DFT results

Formula  Symmetry  System  Method  Remark  Result  measured
NbWGeSi3  Cm, No. 8  at 2 GPa  MACE-MPA-0 (machine-learned potential)  -  volume per atom 14.3 Å^3/atom  -
ZnN4H8Br2  C2/m  +1% biaxial strain in the (001) plane  PET-MAD-S 1.6 (machine-learned potential)  -  volume per atom 10.6 Å^3/atom  -
orthorhombic CsPbBr3  -  -  PBEsol  -  volume per atom 36.7 Å^3/atom  volume = 39.66 Å³/atom (293 K, diffraction)
AlHf2NbO8  I-4, No. 82  -  r2SCAN  doubtful  reciprocal of the direction-averaged inverse hole effective mass 2.248 m_e  -
Ti4PdPt3Sn4  P-43m, No. 215  +2.25% shear strain between [110] and [001]  PBEsol  -  calculated minimum vertical band gap 0.680 eV  -
HfTi4N5  I4/m, No. 87  -  PBEsol  -  volume per atom 9.8 Å^3/atom  -
Cr2OSeI2  Pmm2, No. 25  -  PBEsol  -  total magnetic moment per atom 1.00 μ_B/atom  -
Ta2O5  Cmmm, No. 65  -2.4% uniaxial strain along [001]  GW (G0W0@PBE)  -  calculated minimum vertical band gap 4.194 eV  unstrained Ta2O5 (Amm2): band gap = 4.0 eV (powder, diffuse reflectance)
PdNiSi2  Pmc21, No. 26  +2% uniaxial strain along [001]  r2SCAN  -  calculated E_gap 0.00 eV  -
HfTiSi2  Pmn21, No. 31  -1.5% biaxial strain in the (001) plane  PBE  -  volume per atom 15.7 Å^3/atom  -
GaAlPSb  R3m, No. 160  -3% biaxial strain in the (10-10) plane  PBEsol  -  cell parameter a 4.121 angstrom; c 19.53 angstrom; volumetric mass density 4.443 g/cm^3; average nearest-neighbor distance ⟨dNN⟩ 2.401 angstrom; shortest bond length from P to its first coordination sphere 2.325 angstrom; longest P–neighbour distance in the first coordination sphere 2.453 angstrom  -
W3VGeSi7  Cm, No. 8  -  optB88-vdW  -  DOS within ~0.4 eV of EF 0.252 states/eV per atom  -
SnSi11  P3m1, No. 156  -  PBEsol  -  volume per atom 21.1 Å^3/atom  -
CdZnO2  P3m1  +0.75% biaxial strain in the (10-10) plane  HSEsol  doubtful: it includes the strain energy of another functional's geometry  ΔE vs. the undeformed cell 3.024 meV/atom  -
HfPdAl  F-43m, No. 216  -  PET-OMat-S (machine-learned potential)  -  longitudinal acoustic velocity (polycrystalline average) 3.728 km s⁻¹; polycrystalline transverse sound velocity 1.070 km s⁻¹; Debye temperature ΘD from the average sound velocity 134.2 K  -
HfWSi  F-43m, No. 216  -  PBEsol  without LO-TO splitting  highest-frequency Γ mode without LO–TO splitting 237 1/cm  -
InBNP  P3m1, No. 156  -  HSE06  -  calculated E_gap 0.62 eV  -
NbCl2Br2  Cm, No. 8  at 3 GPa  PBE+D3(BJ)  -  cell parameter a 11.46 angstrom; cell length b 6.847 angstrom; c 8.150 angstrom; volumetric mass density 4.544 g/cm^3; average nearest-neighbor distance ⟨dNN⟩ 2.426 angstrom  -
In4C2Sn  R3m, No. 160  +3% biaxial strain in the (0001) plane  vdW-DF-C09  -  calculated E_gap 0.00 eV  -
Ti2Si3C5  R3m  +3% biaxial strain in the (0001) plane  LDA  -  calculated E_gap 1.01 eV  -
GaAlBi2  P3m1, No. 156  +2% biaxial strain in the (0001) plane  PET-OMAD-S (machine-learned potential)  -  ΔE vs. the undeformed cell 6.740 meV/atom; average in-plane stress (σxx + σyy)/2 (tensile > 0) 1.637 GPa  -
C15 HfV2  Fd-3m, No. 227  -  RPBE  -  volume per atom 16.9 Å^3/atom  volume = 16.87 Å³/atom (diffraction)
Cr2BiBr2I  Pmm2, No. 25  -  r2SCAN+rVV10  doubtful: the k-mesh, or the interpolation on it, may be too coarse  total magnetic moment per atom 1.10 μ_B/atom  -
PdAuSn8  C222, No. 21  -  vdW-DF-C09  -  volume per atom 24.8 Å^3/atom  -
W3MoS8  P-6m2, No. 187  -  HSE06@PBE  -  calculated E_gap 1.30 eV  Mo0.25W0.75S2 (alloy, P63/mmc): band gap = 2.27 eV (1 layer, 300 K, scanning tunnelling spectroscopy)
HfAgGa2  P4/mmm, No. 123  +3% biaxial strain in the (001) plane, other dimensions held  revTPSS  -  DOS within ~0.2 eV of EF 0.344 states/eV per atom; average band velocity magnitude at EF 6.864 10⁵ m/s  -
BN  Fmm2, No. 42  at 4 GPa  GFN1-xTB (tight binding)  -  volume per atom 8.0 Å^3/atom  BN (F-43m) at ambient pressure: volume = 5.91 Å³/atom (diffraction)
Al7CCl12  R-3  at 8 GPa  PBE  -  cell parameter a 12.10 angstrom; c 8.516 angstrom; volumetric mass density 2.890 g/cm^3; average nearest-neighbor distance ⟨dNN⟩ 2.276 angstrom; average Al-site bond length (6 nearest neighbors) 2.420 angstrom  -
Al3PAs2  P3m1, No. 156  +1% biaxial strain in the (11-20) plane  GFN1-xTB (tight binding)  -  ΔE vs. the undeformed cell 1.718 meV/atom; average in-plane stress (σxx + σyy)/2 (tensile > 0) 1.268 GPa  -
SnGeSe2  -  freestanding sheet, +1.6% uniaxial strain in its plane, at right angles to a shortest lattice vector  HSE06  doubtful: the k-points may have missed a band edge, or a crossing of bands  calculated minimum vertical band gap 1.537 eV  -
CdI2-type VTe2  -  +2% uniaxial strain along [0001]  PBE+D3(BJ)  -  total magnetic moment per atom 0.24 μ_B/atom  -
HfZrSnO6  P3m1, No. 156  -  SevenNet-0 (machine-learned potential)  -  volume per atom 11.3 Å^3/atom  -